DFT results

Compound  Symmetry  Case  Method  Calculated minimum direct band gap [eV]  experiment
cadmium metastannate  C2/m, No. 12  -2.4% uniaxial strain along [010]  TPSS  0.852  unstrained CdSnO3 (Pnma): band gap = 3.0 eV (powder)
ordered CdS₀.₅Se₀.₅  P4̄m2, No. 115  +3% biaxial strain in the (110) plane, other dimensions held  HSE06@PBE  1.304  -
Zn₄Cd₂S₃Te₃  Cm, No. 8  -  HSE06@PBE  1.297  -
CdK₂H₂Br₂  P4/mmm, No. 123  -  AM05+U  2.743  -
thortveitite-type indium digermanate  C2/m, No. 12  +3% biaxial strain in the (001) plane, other dimensions held  HSE06@PBE  3.217  unstrained In2Ge2O7 (C2/m): band gap = 4.43 eV
Cu₂CsBr₃  Cmcm, No. 63  -  PBE  1.698  optical gap = 3.89 eV (powder, photoluminescence excitation peak at room temperature)
sodium yttrium tetrafluoride  R3̄m, No. 166  at 7.5 GPa  PBE0@PBE  10.46  -
Y₃Si₆N₁₁  P4bm, No. 100  -0.75% biaxial strain in the (110) plane  GFN1-xTB (tight binding)  0.552  -
AlB₂N₂P  Amm2, No. 38  -  PBE0  2.223  -
Ga2Al3As5  C2  -  HSE06@PBE  2.180  -
AlBAs₂  I2₁2₁2₁, No. 24  -1% uniaxial strain along [001]  HSE06@PBE  1.449  -
wurtzite GaAs  P63mc  -  WC  0.297  GaAs (zincblende, F-43m): band gap = 1.43 eV